Relaxed structures from a DFT study of interstitial Li in PbTiO3 (P4mm)

They can include metastable forms and reference structures, such as a clean host or a free molecule. Learned potentials proposed many of the starting structures, and made any amorphous part.

A periodic cell (LiO36Pb12Ti12, charge +1), relaxed in r2SCAN with forces of up to 0.14 eV/Å left:
61
Lattice="7.6846 -3.8423 4.4826 3.8423 7.6846 -4.4826 -3.8423 7.6846 4.4826" pbc="T T T"
O 3.843 5.777 -2.707
Li 3.841 7.68 -2.363
Ti 5.771 5.753 -2.319
O 1.85 1.882 -0.644
O 1.879 5.728 -0.571
O 5.793 5.724 -0.557
O 1.905 9.635 -0.555
Pb 0.019 3.828 0.109
Pb 7.704 3.849 0.113
Pb 3.853 3.874 0.125
Pb 0.029 7.674 0.101
Pb 7.672 7.676 0.103
Pb 3.831 11.499 0.104
Pb 0.019 11.576 0.101
Pb 3.828 7.664 0.294
O 5.762 0.011 1.659
O 3.836 1.916 1.698
O 7.682 1.926 1.662
O 1.915 3.841 1.722
O 5.758 3.844 1.71
O 0.006 5.76 1.713
O 3.842 5.758 1.746
O 7.692 5.757 1.692
O 1.922 7.68 1.74
O 5.766 7.673 1.719
O 0.004 9.604 1.696
O 3.839 9.601 1.717
O 1.92 11.527 1.687
O 1.892 0.002 1.761
O 0.005 1.89 1.755
O 9.632 3.847 1.761
Ti 5.771 1.922 2.138
Ti 9.593 1.911 2.15
Ti 5.772 9.609 2.112
Ti 1.935 1.934 2.184
Ti 1.901 5.749 2.195
Ti 5.793 5.742 2.178
Ti 9.6 5.774 2.168
Ti 1.897 9.627 2.167
O 5.842 -1.968 3.831
O 1.946 1.935 3.948
O 5.796 1.911 3.9
O 5.808 5.745 3.936
O -1.981 5.799 3.87
O 1.903 9.64 3.923
O 5.843 9.679 3.871
O 1.907 5.759 3.953
Pb 3.859 3.829 4.53
Pb -0.045 7.711 4.599
Pb 3.825 7.7 4.568
O 3.841 5.742 6.132
O 5.752 7.694 6.136
O 5.763 -0.007 6.16
O 3.847 1.925 6.152
O 1.943 3.841 6.165
O 5.735 3.838 6.171
O -0.009 5.763 6.156
Ti 1.904 5.784 6.544
Ti 5.781 1.905 6.591
Ti 5.781 5.785 6.55
Pb 3.844 3.928 8.45

A periodic cell (LiO36Pb12Ti12, charge +1), relaxed in r2SCAN with forces of up to 0.21 eV/Å left:
61
Lattice="7.6846 -3.8423 4.4826 3.8423 7.6846 -4.4826 -3.8423 7.6846 4.4826" pbc="T T T"
Pb 3.766 7.736 -4.38
O 3.837 5.766 -2.832
Ti 5.728 5.821 -2.44
Ti 1.946 9.618 -2.264
Pb 7.657 3.897 -0.777
O 5.803 5.741 -0.67
O 1.938 1.958 -0.582
O 1.986 5.717 -0.545
O 1.978 9.632 -0.498
Pb 0.023 3.858 0.126
Pb 3.882 3.852 0.109
Pb 7.729 7.637 0.12
Pb 3.857 7.651 0.09
Pb -0.02 11.522 0.076
Pb -0.013 7.645 0.241
O 5.767 0.028 1.648
O 1.934 0.027 1.651
O 0.01 1.925 1.708
O 3.854 1.926 1.68
O 1.933 3.846 1.724
O 0.017 5.763 1.732
O 3.863 5.759 1.702
O 1.938 7.669 1.692
O 5.771 7.673 1.679
O 0.006 9.605 1.674
O 3.862 9.635 1.695
O 1.981 11.537 1.698
O 7.698 1.933 1.8
O 5.792 3.85 1.799
O 9.616 3.853 1.805
O 7.706 5.758 1.807
Li 7.706 3.845 1.891
Ti 1.915 9.587 2.066
Ti 5.813 9.575 2.09
Ti 1.941 1.933 2.158
Ti 5.765 1.927 2.175
Ti 9.618 1.914 2.178
Ti 1.963 5.747 2.179
Ti 5.774 5.771 2.191
O 5.75 -1.921 3.832
O 1.983 9.662 3.832
O 1.955 1.913 3.919
O 5.74 1.886 3.936
O 1.967 5.762 3.939
O 5.744 9.629 3.855
O -1.906 5.764 3.953
O 5.747 5.799 3.95
Pb 0.03 3.847 4.49
Pb 3.885 3.834 4.579
Pb -0.009 7.736 4.564
Pb 3.871 7.764 4.57
O 5.779 0.001 6.217
O 3.872 1.918 6.188
O 1.895 3.847 6.196
O 5.783 3.841 6.202
O 0.015 5.734 6.174
O 3.865 5.767 6.165
O 5.778 7.696 6.161
Ti 1.972 5.82 6.544
Ti 5.76 5.792 6.626
Ti 5.77 1.915 6.673

A periodic cell (LiO36Pb12Ti12, charge +1), relaxed in r2SCAN with forces of up to 0.26 eV/Å left:
61
Lattice="7.6846 -3.8423 4.4826 3.8423 7.6846 -4.4826 -3.8423 7.6846 4.4826" pbc="T T T"
Pb 3.901 7.67 -4.365
O 3.901 5.756 -2.758
Ti 5.794 5.752 -2.261
O 1.943 5.754 -0.605
O 1.948 9.617 -0.628
O 1.934 1.946 -0.523
O 5.808 5.76 -0.499
Pb 7.752 3.837 0.025
Pb 3.828 3.837 0.081
Pb 0.046 3.911 0.101
Pb 3.764 7.734 0.113
Pb 7.715 7.724 0.092
Pb 0.074 11.482 0.132
Pb 3.871 11.528 0.141
O 1.969 -0.006 1.742
O 5.806 -0.025 1.692
O 0.049 1.916 1.7
O 3.877 1.917 1.686
O 7.741 1.924 1.697
O 1.964 3.843 1.688
O 5.891 3.846 1.731
O 9.613 3.841 1.722
O 3.869 5.748 1.656
O 7.732 5.75 1.689
O 5.795 7.714 1.652
O 3.877 9.616 1.723
O 0.049 5.774 1.816
O 1.977 7.692 1.84
O 0.058 9.59 1.828
O 1.96 11.526 1.757
Li 0.07 7.684 1.905
Ti 5.753 5.827 2.023
Ti 5.784 1.886 2.052
Ti 9.675 1.889 2.116
Ti 9.676 5.806 2.088
Ti 1.941 1.94 2.164
Ti 1.961 5.748 2.19
Ti -1.884 9.603 2.2
Ti 5.81 9.612 2.163
Ti 1.974 9.616 2.25
Pb 7.563 3.893 3.737
O 5.868 1.973 3.825
O 5.842 5.734 3.803
O 5.84 -1.925 3.941
O 1.96 1.961 3.92
O -1.919 5.731 3.943
O 2.02 5.703 3.95
O 5.831 9.589 3.923
O 2.007 9.63 4.017
Pb 3.878 3.843 4.597
Pb 3.894 7.642 4.579
Pb -0.002 7.63 4.737
O 5.804 0.027 6.144
O 3.885 1.923 6.172
O 1.965 3.842 6.212
O 0.039 5.759 6.232
O 3.894 5.75 6.191
O 5.813 7.66 6.173
O 5.835 3.845 6.258
Ti 5.793 1.92 6.665
Ti 1.987 5.739 6.665

A periodic cell (LiO69Pb23Ti23, charge +1), relaxed in r2SCAN:
116
Lattice="-11.5269 3.8423 0 0 -11.5269 4.4826 -3.8423 7.6846 8.9651" pbc="T T T"
O -3.841 -1.909 1.668
O -9.606 0.01 1.667
O -5.765 0.005 1.669
O -1.888 0.002 1.736
O -7.684 1.932 1.664
O -3.837 1.921 1.663
O -9.637 3.845 1.733
O -11.527 1.947 1.758
Ti -9.609 -1.908 2.12
Ti -5.763 -1.914 2.123
Ti -9.593 1.915 2.148
Ti -5.762 1.924 2.117
Ti -1.931 1.934 2.143
Li -11.525 3.84 2.086
Ti -1.935 -1.928 2.15
O -9.663 -5.809 3.823
O -5.76 -5.77 3.882
O -1.915 -5.756 3.883
O -9.612 -1.916 3.878
O -5.76 -1.923 3.883
O -1.96 -1.95 3.91
O -9.571 1.894 3.908
O -5.761 1.922 3.877
O -1.949 1.949 3.902
O -9.58 5.798 3.901
Pb -7.7 -7.68 4.584
Pb -3.85 -7.673 4.578
Pb -11.525 -3.838 4.576
Pb -7.673 -3.831 4.575
Pb -3.844 -3.841 4.585
Pb -11.53 0.005 4.577
Pb -7.679 -0.003 4.576
Pb -3.842 -0.007 4.582
Pb -7.701 3.831 4.564
Pb -3.85 3.827 4.56
Pb -11.535 3.838 4.765
O -5.76 -7.683 6.146
O -1.913 -7.687 6.145
O -7.688 -5.767 6.141
O -9.611 -3.845 6.139
O -5.766 3.836 6.148
O -11.526 -5.798 6.203
O -3.842 -5.77 6.162
O -5.77 -3.842 6.163
O -1.922 -3.845 6.18
O -11.528 -1.922 6.153
O -7.687 -1.929 6.157
O -3.846 -1.924 6.185
O -9.606 -0.004 6.17
O -5.764 -0.002 6.168
O -11.529 1.921 6.193
O -7.684 1.921 6.166
O -3.845 1.92 6.165
O -13.45 3.839 6.196
O -9.608 3.842 6.186
O -11.529 5.762 6.188
O -7.688 5.766 6.158
O -13.449 7.679 6.155
Ti -5.765 -5.765 6.609
Ti -1.917 -5.769 6.614
Ti -9.593 -5.748 6.624
Ti -9.609 -1.924 6.606
Ti -5.771 -1.919 6.625
Ti -1.938 -1.939 6.643
Ti -9.588 1.905 6.627
Ti -5.764 1.92 6.616
Ti -5.773 5.749 6.567
Ti -13.468 5.778 6.629
Ti -9.592 5.783 6.626
O -5.714 5.809 8.329
O -13.492 9.649 8.329
O -5.776 -5.772 8.368
O -13.442 -1.937 8.373
O -9.611 -1.934 8.365
O -5.775 -1.921 8.386
O -13.457 1.907 8.402
O -9.588 1.909 8.384
O -5.759 1.925 8.373
O -13.469 5.782 8.384
O -9.594 5.785 8.382
Pb -11.518 -3.86 9.044
Pb -3.843 -3.851 9.002
Pb -7.7 -3.843 9.042
Pb -11.507 -0.009 9.048
Pb -7.697 0.019 9.047
Pb -3.848 0.033 9.044
Pb -7.681 3.843 9.066
Pb -11.507 3.863 9.054
Pb -3.84 3.884 9.07
Pb -11.519 7.692 9.061
Pb -7.67 7.688 9.069
O -3.842 -5.749 10.627
O -9.608 -3.84 10.646
O -5.739 -3.845 10.63
O -11.522 -1.919 10.631
O -7.692 -1.921 10.63
O -3.845 -1.943 10.621
O -13.472 -0.002 10.629
O -9.603 0.002 10.637
O -5.762 0.012 10.627
O -11.517 1.922 10.623
O -7.68 1.928 10.639
O -3.843 1.931 10.637
O -9.601 3.848 10.634
O -13.449 3.856 10.617
O -5.762 3.852 10.634
O -11.525 5.771 10.633
Ti -13.432 -1.935 11.049
Ti -5.783 -1.899 11.024
Ti -13.428 1.945 11.019
Ti -9.607 -1.916 11.094
Ti -9.596 1.924 11.089
Ti -5.757 1.934 11.09
O -5.702 -1.969 12.793
O -9.606 -1.916 12.85
Pb -3.845 -3.77 12.908

A periodic cell (LiO36Pb12Ti12, charge +1), relaxed in r2SCAN:
61
Lattice="7.6846 -3.8423 4.4826 3.8423 7.6846 -4.4826 -3.8423 7.6846 4.4826" pbc="T T T"
O 3.822 5.802 -2.766
Ti 5.787 5.832 -2.394
O 1.951 1.935 -0.681
O 5.806 5.839 -0.633
O 1.937 5.74 -0.514
O 1.919 9.678 -0.534
Pb 0.054 3.794 0.097
Pb 3.865 3.837 0.121
Pb 7.595 3.865 0.125
Pb 0.032 7.704 0.119
Pb 3.875 7.69 0.091
Pb 7.637 7.67 0.078
Pb 0.047 11.612 0.077
Pb 11.192 3.852 0.183
O 1.948 0.017 1.543
O 0.027 5.739 1.638
O 3.855 9.637 1.638
O 0.022 9.67 1.635
O 1.946 11.593 1.636
O 5.822 0.029 1.742
O -0.017 1.907 1.717
O 3.899 1.918 1.715
O 1.946 3.817 1.677
O 3.86 5.77 1.689
O 7.665 5.786 1.738
O 1.917 7.713 1.678
O 5.747 7.698 1.713
O 7.682 1.953 1.75
O 5.762 3.867 1.758
O 9.558 3.861 1.75
Ti 1.938 1.88 2.112
Ti 1.94 5.77 2.091
Ti 1.944 9.649 2.073
Ti 5.763 9.629 2.112
Ti 9.598 1.924 2.213
Ti 5.762 5.797 2.209
Ti 9.587 5.804 2.192
Ti 5.793 1.969 2.252
Li -1.91 7.689 3.67
O -1.902 5.773 3.781
O 1.957 9.632 3.848
O 5.768 -1.994 3.914
O 1.946 1.839 3.868
O 1.943 5.813 3.862
O 5.738 9.687 3.88
O 5.778 1.956 4.012
O 5.748 5.805 3.973
Pb 0.007 3.899 4.539
Pb 3.838 3.864 4.575
Pb 0.371 7.728 4.643
Pb 3.893 7.743 4.572
O 5.765 -0.022 6.144
O 3.83 1.916 6.128
O 1.942 3.859 6.138
O 0.051 5.797 6.147
O 3.845 5.781 6.133
O 5.786 3.862 6.234
O 5.749 7.745 6.157
Ti 5.776 1.874 6.491
Ti 5.785 5.842 6.517
Ti 1.95 5.744 6.633

A periodic cell (LiO36Pb12Ti12, charge +1), relaxed in r2SCAN with forces of up to 0.10 eV/Å left:
61
Lattice="7.6846 -3.8423 4.4826 3.8423 7.6846 -4.4826 -3.8423 7.6846 4.4826" pbc="T T T"
Pb 3.849 7.713 -4.426
O 3.854 5.777 -2.841
Ti 5.75 5.761 -2.349
O 1.963 9.704 -0.661
O 1.959 1.939 -0.609
O 1.969 5.767 -0.631
O 5.709 5.821 -0.579
Pb 0.414 3.874 0.134
Pb 3.909 3.873 0.117
Pb 7.717 3.888 0.099
Pb 0.01 7.653 0.123
Pb 3.734 7.688 0.143
Pb 0.032 11.512 0.091
Pb 3.794 11.495 0.093
Pb 7.307 7.669 0.177
O 9.625 3.886 1.645
O 1.934 -0.008 1.673
O 0.051 1.936 1.655
O 3.846 1.905 1.687
O 7.702 1.958 1.66
O 5.746 3.873 1.702
O 0.061 5.731 1.712
O 7.648 5.785 1.72
O 0.02 9.587 1.69
O 1.893 11.521 1.729
O 5.782 -0.004 1.812
O 1.982 3.846 1.757
O 3.833 5.772 1.766
O 1.915 7.689 1.778
O 5.696 7.682 1.763
O 3.81 9.615 1.755
Ti 9.63 1.944 2.075
Ti 5.777 1.964 2.085
Ti 9.625 5.818 2.061
Ti 1.936 1.881 2.165
Ti 5.746 5.745 2.231
Ti 1.913 9.615 2.234
Ti 5.734 9.626 2.209
Ti 1.944 5.793 2.27
O 5.769 -1.958 3.828
Li 5.777 -0.014 3.82
O -1.896 5.623 3.838
O 1.893 1.83 3.927
O 5.798 1.935 3.852
O 5.776 5.719 3.987
O 1.927 5.785 4.03
O 1.891 9.617 3.998
O 5.753 9.655 3.965
Pb 3.873 3.785 4.602
Pb -0.02 7.685 4.596
Pb 3.87 7.681 4.63
O 5.782 -0.006 5.95
O 3.813 1.882 6.202
O 1.919 3.804 6.171
O 5.788 3.794 6.16
O -0.019 5.74 6.161
O 3.863 5.717 6.153
O 5.759 7.686 6.181
Ti 1.918 5.702 6.54
Ti 5.777 1.852 6.566
Ti 5.784 5.746 6.583

A periodic cell (LiO36Pb12Ti12, charge +1), relaxed in HSE06 with forces of up to 0.13 eV/Å left:
61
Lattice="7.6846 -3.8423 4.4826 3.8423 7.6846 -4.4826 -3.8423 7.6846 4.4826" pbc="T T T"
O 3.843 5.781 -2.709
Li 3.843 7.677 -2.355
Ti 5.772 5.752 -2.306
O 1.851 1.881 -0.674
O 1.882 5.727 -0.6
O 5.794 5.725 -0.586
O 1.904 9.634 -0.586
Pb 0.018 3.832 0.142
Pb 7.697 3.846 0.147
Pb 0.035 7.676 0.125
Pb 7.675 7.672 0.129
Pb 3.823 11.502 0.128
Pb 0.02 11.574 0.133
Pb 3.851 3.867 0.155
Pb 3.825 7.664 0.325
O 5.768 0.009 1.657
O 0.005 1.88 1.748
O 3.834 1.914 1.698
O 7.683 1.925 1.665
O 1.912 3.841 1.722
O 5.756 3.845 1.708
O 0.005 5.764 1.71
O 3.842 5.763 1.738
O 7.691 5.756 1.691
O 1.928 7.68 1.733
O 5.762 7.675 1.711
O 0.003 9.602 1.695
O 3.84 9.599 1.709
O 1.92 11.529 1.685
O 1.888 0.001 1.759
O 9.64 3.846 1.755
Ti 5.769 1.923 2.145
Ti 5.771 9.611 2.118
Ti 1.934 1.933 2.193
Ti 9.595 1.912 2.162
Ti 1.901 5.749 2.2
Ti 5.793 5.742 2.186
Ti 9.601 5.774 2.178
Ti 1.897 9.628 2.172
O 5.838 -1.972 3.802
O -1.978 5.802 3.838
O 5.843 9.679 3.839
O 1.945 1.933 3.916
O 5.792 1.909 3.867
O 5.807 5.747 3.905
O 1.905 5.759 3.92
O 1.905 9.639 3.888
Pb 3.856 3.831 4.555
Pb -0.043 7.713 4.63
Pb 3.83 7.708 4.604
O 3.845 1.925 6.146
O 3.842 5.745 6.128
O 5.756 7.693 6.138
O 5.764 -0.007 6.158
O 1.941 3.841 6.156
O 5.736 3.838 6.162
O -0.007 5.765 6.155
Ti 5.779 1.905 6.596
Ti 1.905 5.784 6.554
Ti 5.782 5.784 6.56
Pb 3.844 3.932 8.476

A periodic cell (LiO36Pb12Ti12, net moment 1 μB), relaxed in HSE06:
61
Lattice="7.6846 -3.8423 4.4826 3.8423 7.6846 -4.4826 -3.8423 7.6846 4.4826" pbc="T T T"
O 3.845 5.782 -2.707
Li 3.844 7.675 -2.365
Ti 5.771 5.752 -2.311
O 1.852 1.881 -0.669
O 1.883 5.728 -0.594
O 5.797 5.727 -0.581
O 1.907 9.634 -0.584
Pb 0.018 3.834 0.144
Pb 0.036 7.676 0.134
Pb 7.674 7.669 0.136
Pb 3.821 11.504 0.134
Pb 0.018 11.58 0.139
Pb 7.697 3.845 0.152
Pb 3.852 3.864 0.159
Pb 3.827 7.662 0.326
O 5.764 0.011 1.656
O 0.005 1.879 1.742
O 3.834 1.917 1.696
O 7.685 1.925 1.667
O 1.911 3.84 1.719
O 5.759 3.845 1.709
O 0.005 5.761 1.707
O 3.841 5.76 1.737
O 7.692 5.754 1.691
O 1.928 7.68 1.731
O 5.762 7.673 1.71
O 0.005 9.605 1.693
O 3.84 9.599 1.706
O 1.92 11.532 1.684
O 1.89 0.002 1.757
O 9.638 3.846 1.756
Ti 5.768 1.922 2.142
Ti 5.771 9.611 2.114
Ti 1.932 1.931 2.187
Ti 9.597 1.914 2.159
Ti 1.901 5.748 2.196
Ti 5.79 5.743 2.183
Ti 9.602 5.773 2.172
Ti 1.899 9.627 2.167
O 5.836 -1.974 3.806
O -1.976 5.802 3.842
O 5.842 9.679 3.844
O 1.945 1.932 3.918
O 5.787 1.908 3.873
O 5.804 5.746 3.912
O 1.905 5.756 3.925
O 1.908 9.639 3.894
Pb 3.855 3.831 4.559
Pb -0.045 7.71 4.632
Pb 3.828 7.711 4.613
O 3.845 1.922 6.146
O 3.843 5.747 6.129
O 5.759 7.696 6.136
O 5.768 -0.01 6.157
O 1.941 3.841 6.156
O 5.738 3.837 6.162
O -0.009 5.768 6.151
Ti 1.905 5.782 6.546
Ti 5.776 1.907 6.59
Ti 5.782 5.784 6.552
Pb 3.842 3.944 8.46

A periodic cell (LiO36Pb12Ti12, charge +1), relaxed in DD-RSH-CAM with forces of up to 0.12 eV/Å left:
61
Lattice="7.6846 -3.8423 4.4826 3.8423 7.6846 -4.4826 -3.8423 7.6846 4.4826" pbc="T T T"
O 3.845 5.785 -2.708
Ti 5.772 5.753 -2.307
Li 3.843 7.677 -2.348
O 1.845 1.875 -0.692
O 1.88 5.725 -0.614
O 5.796 5.724 -0.599
O 1.903 9.636 -0.599
Pb 0.036 7.676 0.14
Pb 7.676 7.671 0.146
Pb 3.821 11.503 0.144
Pb 0.02 11.575 0.15
Pb 0.019 3.833 0.159
Pb 7.697 3.846 0.166
Pb 3.852 3.867 0.172
Pb 3.825 7.664 0.334
O 5.768 0.007 1.658
O 3.833 1.914 1.701
O 7.684 1.925 1.669
O 1.912 3.841 1.725
O 5.757 3.846 1.709
O 0.004 5.764 1.711
O 3.841 5.766 1.737
O 7.691 5.756 1.695
O 1.931 7.68 1.732
O 5.76 7.676 1.71
O 0.002 9.602 1.696
O 3.84 9.597 1.707
O 1.92 11.529 1.688
O 1.886 0.001 1.763
O 0.005 1.877 1.751
O 9.644 3.846 1.758
Ti 5.769 1.922 2.143
Ti 5.772 9.612 2.113
Ti 1.933 1.933 2.193
Ti 9.597 1.912 2.161
Ti 1.9 5.749 2.198
Ti 5.792 5.743 2.184
Ti 9.601 5.773 2.178
Ti 1.897 9.628 2.17
O 5.843 -1.977 3.784
O -1.981 5.805 3.82
O 5.845 9.682 3.821
O 1.946 1.934 3.903
O 5.791 1.908 3.852
O 5.806 5.747 3.89
O 1.905 5.759 3.906
O 1.905 9.637 3.874
Pb 3.856 3.831 4.567
Pb -0.043 7.713 4.648
Pb 3.831 7.709 4.623
O 3.844 1.926 6.144
O 3.842 5.745 6.125
O 5.758 7.692 6.141
O 5.766 -0.007 6.161
O 1.942 3.84 6.152
O 5.736 3.837 6.158
O -0.006 5.766 6.157
Ti 1.906 5.781 6.549
Ti 5.778 1.906 6.592
Ti 5.781 5.782 6.555
Pb 3.843 3.935 8.484

A periodic cell (LiO36Pb12Ti12, net moment 1 μB), relaxed in DD-RSH-CAM with forces of up to 0.11 eV/Å left:
61
Lattice="7.6846 -3.8423 4.4826 3.8423 7.6846 -4.4826 -3.8423 7.6846 4.4826" pbc="T T T"
O 3.846 5.786 -2.706
Li 3.844 7.676 -2.358
Ti 5.772 5.753 -2.312
O 1.846 1.875 -0.686
O 1.882 5.726 -0.608
O 5.799 5.725 -0.594
O 1.906 9.635 -0.598
Pb 0.018 3.834 0.161
Pb 7.697 3.845 0.169
Pb 3.852 3.862 0.175
Pb 0.036 7.677 0.152
Pb 7.675 7.667 0.154
Pb 3.82 11.505 0.152
Pb 0.018 11.581 0.157
Pb 3.826 7.662 0.337
O 5.765 0.01 1.658
O 0.005 1.876 1.746
O 3.833 1.916 1.699
O 7.686 1.926 1.671
O 1.911 3.839 1.722
O 5.76 3.845 1.71
O 0.004 5.759 1.707
O 3.84 5.762 1.735
O 7.692 5.753 1.695
O 1.93 7.679 1.73
O 5.759 7.673 1.708
O 0.005 9.606 1.693
O 3.84 9.596 1.704
O 1.92 11.533 1.687
O 1.888 0.003 1.761
O 9.643 3.846 1.759
Ti 5.768 1.921 2.139
Ti 5.772 9.612 2.109
Ti 1.931 1.931 2.186
Ti 9.599 1.913 2.157
Ti 1.899 5.748 2.194
Ti 5.789 5.744 2.181
Ti 9.602 5.772 2.171
Ti 1.899 9.626 2.165
O 5.842 -1.979 3.788
O -1.98 5.805 3.825
O 5.844 9.682 3.827
O 1.946 1.933 3.905
O 5.786 1.907 3.858
O 5.803 5.746 3.897
O 1.904 5.756 3.912
O 1.908 9.638 3.88
Pb 3.855 3.832 4.574
Pb -0.046 7.711 4.649
Pb 3.828 7.712 4.632
O 3.845 1.923 6.144
O 3.843 5.748 6.126
O 5.76 7.697 6.139
O 5.769 -0.01 6.16
O 1.941 3.84 6.152
O 5.738 3.836 6.157
O -0.008 5.769 6.154
Ti 1.907 5.78 6.541
Ti 5.781 5.782 6.547
Ti 5.775 1.908 6.586
Pb 3.841 3.948 8.466
